First-principles data

Ca₂HgN₂ (I4/mmm); r2SCAN+rVV10; atomic volume 16.9 Å³ per atom
MgAl₂GeAs₄ (I-42m); r2SCAN+rVV10; density 3.98 g/cm3; cohesive energy 3.67 eV atom⁻¹
BaRh₂P₂ (I4/mmm); r²SCAN; highest Γ-point phonon frequency without LO–TO splitting 380 cm^-1; wavenumber of the softest optical phonon 80 cm^-1; root mean square phonon frequency ω_rms 223 cm^-1
Na2MgSiS4 (Pc); DD-r2SCANH; calculated band gap 5.68 eV
Sr₃AlHO₄ (I4/mcm); r²SCAN; ΔH_f -2.76 eV atom⁻¹
CuTh2N3 (Immm); r²SCAN; calculated smallest direct band-gap energy E_g,dir 0.65 eV
Li₂CuNbSe₄ (P-42m); HSE; calculated band gap 2.56 eV
Zn₄Sb₂S₇ (Cm); r2SCAN+rVV10; density 4.07 g/cm3; formation energy ΔE_cp relative to the most competing phases 73 meV atom⁻¹; cohesive energy 3.25 eV atom⁻¹
GaTeBr₃Cl₄ (P2₁3); r2SCAN+D4; atomic volume 34.3 Å³ per atom
LuGa₃ (Pm-3m); r2SCANh; calculated band gap 0.00 eV; vs lab value: band gap = 0 eV (a metal, no gap)
TlCuThTe3 (Cmcm); GGA-PBEsol; net magnetic moment μ 0.00 μB/atom
YAlSn (Cmcm); a learned potential, on a structure that the potential relaxed and DFT didn't; volume of the MLFF-optimized structure without DFT optimization 23.14 Å³ per atom; MLIP formation energy (MLIP-relaxed structure, no DFT relaxation) -0.588 eV atom⁻¹; ΔE_MLIP vs. competing phases (MLIP-relaxed, not DFT-relaxed) 49 meV atom⁻¹
sodium hexafluoroarsenate (I4/m); r2SCAN, of the electrons alone, at long wavelengths; refractive index n 1.317; optical anisotropy Δn 0.002
Cs₂AgAuCl₆ (I4/mmm); r²SCAN; calculated smallest direct band-gap energy E_g,dir 0.73 eV
half-Heusler LiMgBi; r2SCAN with spin-orbit coupling; spin splitting at the bottom of the conduction band with the r2SCAN meta-GGA 0.000 meV; r2SCAN spin splitting at the valence band maximum 0.000 meV; spin-orbit split-off energy Δ_SO (r2SCAN) 2.065 eV; coefficient of the k-linear term in the conduction-band-edge spin splitting calculated with r2SCAN 0.00 eV Å; valence-band-edge valley splitting calculated with r²SCAN 0.000 meV
Pb₂SbCl (P-6m2); r2SCAN+rVV10; ΔH_f -0.55 eV atom⁻¹
YbAg₈ (I4₁/amd); r²SCAN; atomic volume 19.3 Å³ per atom
RbInSn₂F₆ (Fm-3m); r2SCAN+rVV10; density 4.58 g/cm3; formation energy ΔE_cp relative to the most competing phases 258 meV atom⁻¹; cohesive energy 3.84 eV atom⁻¹
Au2SO4 (Ccce); r2SCAN+D4, averaged at 300 K; direction-averaged hole mass 0.63 m_0
PbBi₂MgTe₅ (P3m1); HSE; calculated smallest direct band-gap energy E_g,dir 1.33 eV
layered perovskite Sr₂MoO₄ (I4/mmm); r2SCAN+rVV10; ΔH_f -2.81 eV atom⁻¹
TlAg₂RhF₆ (R3); the Bethe-Salpeter equation (on r2SCAN's bands); lowest singlet exciton binding energy from the Bethe–Salpeter equation 2.258 eV; energy of the first bright exciton relative to the lowest singlet exciton 1884 meV; ΔE_ST 546.5 meV
lead(II) sulfide (Cmcm); rev-vdW-DF2; density 7.61 g/cm3; formation energy ΔE_cp relative to the most competing phases 38 meV atom⁻¹; vs lab value: PbS (galena, Fm-3m): density = 7.6 g/cm³
RbTlH₂S₂ (I4/m); HSE; calculated smallest direct band-gap energy E_g,dir 3.03 eV; density 4.09 g/cm3; formation energy ΔE_cp relative to the most competing phases 14 meV atom⁻¹
Ba₂PbO₃ (P321); HSE; calculated band gap 3.36 eV
La₂C₂I (P-1); r²SCAN; net magnetic moment μ 0.00 μB/atom
tetragonal YC2 (I4/mmm); r2SCAN+rVV10; atomic volume 13.8 Å³ per atom; vs lab value: volume = 13.95 Å³/atom (diffraction)
TaI₂Br₂ (Immm); optB86b-vdW; net magnetic moment μ 0.00 μB/atom
PdBO2 (R-3m); r²SCAN; ΔH_f -1.02 eV atom⁻¹
TaSi (P2₁3); r²SCAN; net magnetic moment μ 0.00 μB/atom
GaTeCl (P6₃mc); at 0 K, r2SCAN+rVV10; largest clamped electro-optic coefficient 3.18 pm/V; maximum n³r (clamped) 36.9 pm/V; clamped (n³r/ε)_max with ε along the field 4.41 pm/V
beryllium metaphosphate (C2/m); r2SCAN+rVV10; density 2.01 g/cm3; formation energy ΔE_cp relative to the most competing phases 39 meV atom⁻¹; cohesive energy 5.62 eV atom⁻¹